Ce3Al in P63/mmc; vdW-DF-cx; volume: 24.4 Å³ per atom [measured: volume 29.27 Å³/atom (diffraction)]
tetragonal BiOBr; HSE06+D3; computed band gap: 3.01 eV [measured: optical gap 2.64 eV (tetragonal matlockite)]
NaLuS₂ in R3̄m, on the r2SCAN structure; B3LYP; computed band gap: 3.71 eV
Hf₂SnC MAX phase in P6₃/mmc; DFT-HSE06; isotropic shear modulus: 92.3 GPa; isotropic Young's modulus: 229 GPa; isotropic Poisson's ratio: 0.243; elastic constant C11: 262 GPa; elastic constant C12: 69.9 GPa; elastic constant C13: 105 GPa [measured: Young's modulus 237 GPa (211 MAX phase)]
tiemannite (HgSe); DFT (LDA); TO phonon at Γ: 132 cm⁻¹ [measured: zone-centre TO phonon 130 cm⁻¹ (zinc blende, 298 K, resonance Raman scattering)]
post-perovskite CaIrO₃; DFT-r2SCAN; bulk modulus: 180 GPa [measured: bulk modulus 181 GPa (single crystal, single-crystal compression to 8 GPa)]
chalcopyrite ZnGeAs₂; r²SCAN+D4; lattice constant a: 5.652 Å; lattice constant c: 11.156 Å [measured: a = 5.672, c = 11.153 Å (chalcopyrite, 298 K)]
Ba(N₃)₂ in P2₁/m; DFT-PBEsol; electronic permittivity: 3.17
Ce2O3 in P-3m1; vdW-DF-cx; volume: 14.9 Å³ per atom [measured: Ce2O3 (P321): volume 15.80 Å³/atom (diffraction)]
antifluorite Rb₂S in Fm3̄m; r²SCAN0; volume: 38.7 Å³ per atom [measured: volume 37.31 Å³/atom (diffraction)]
cubanite (CuFe2S3) in Pnma; LAK; bulk modulus: 66 GPa [measured: bulk modulus 64 GPa (orthorhombic cubanite, powder, 300 K, XRD volume compression)]
yellow-phase CsPbI₃, on the r2SCAN+rVV10 structure; B3LYP; computed least direct gap: 3.64 eV
LuNi in Pnma; rev-vdW-DF2; formation energy: -0.52 eV per atom [measured: formation enthalpy -95 kJ/mol (give or take 0.023, by high-temperature direct synthesis calorimetry)]
SrMg₃SiN₄ in I4₁/a; vdW-DF3-opt2; volume: 12.5 Å³ per atom [measured: volume 12.40 Å³/atom (293 K, diffraction)]
ZnCr₂Se₄ in Fd3̄m; r²SCAN+D4; volume: 20.6 Å³ per atom
Heusler Rh2CuSn in Fm-3m; B3LYP; volume: 15.2 Å³ per atom [measured: volume 14.51 Å³/atom (diffraction)]
rutile MgF₂; AM05; volume: 11.2 Å³ per atom [measured: volume 10.73 Å³/atom (diffraction)]
Zr₂Co in I4/mcm; r²SCAN+rVV10; spin moment of Zr: 0.00 μB; spin moment of Co: 0.82 μB
orthorhombic DyFeO₃; PBE+D3 (remark: 4f levels left out); computed band gap: 0.52 eV [measured: DyFeO3 (Pnma): band gap 2.1 eV (nanostructure)]
modified-fluorite RuO₂; BEEF-vdW; formation energy: -0.92 eV per atom [measured: RuO2 (tetragonal, P42/mnm): formation enthalpy -305 kJ/mol (298 K)]
orthorhombic GdAlO₃; DFT (LDA); static dielectric constant: 19.1 [measured: static permittivity 19.5 (orthorhombic, microwave frequencies)]
Ag₅IO₆ in R3̄c; DFT-PBEsol; formation energy: -0.19 eV per atom
alpha-SnS, on the r2SCAN+rVV10 structure; r²SCAN+rVV10 with independent particles and HSE06's gap, where absorption reaches 1 per μm (remark: by direct transitions alone, 0.38 eV above the indirect gap); computed optical gap: 1.56 eV [measured: band gap 1.1 eV (herzenbergite, indirect)]
rocksalt RbCl, on the r2SCAN+rVV10 structure; r²SCAN+rVV10 with independent particles and G0W0's gap, at 589 nm; refractive index: 1.49; birefringence: 0.000 [measured: refractive index 1.493 (β, at 589 nm)]